[PBEsol] PbSe₂ (lead diselenide) (Pnnm, No. 58): volume = 31 Å³ per atom
[SevenNet-0 (machine-learned potential)] Ta₂O₅ (tantalum pentoxide) (Cmmm, No. 65), at 3 GPa: volume = 14 Å³ per atom; vs expt.: Ta2O5 (Pmmm) at ambient pressure: volume 12.73 Å³/atom (diffraction)
[PBEsol] BSi₂As (I4̄2d, No. 122), (001) biaxial strain, ε = -0.75%: volume = 16 Å³ per atom
[rVV10] CuPS4 (P-1): volume = 24 Å³ per atom
[r²SCAN] NiAl (Pmmn): volume = 12 Å³ per atom; vs expt.: NiAl (Pm-3m): volume 11.96 Å³/atom (diffraction)
[r²SCAN+rVV10] hcp iron: volume = 10 Å³ per atom; vs expt.: Fe (Im-3m): volume 11.70 Å³/atom (8 K, diffraction)
[PBEsol] Na₂ZnSnSe₃S (Cm, No. 8): volume = 27 Å³ per atom
[r²SCAN] MoPt (Pmma, No. 51), -0.5% [001] uniaxial strain: volume = 15 Å³ per atom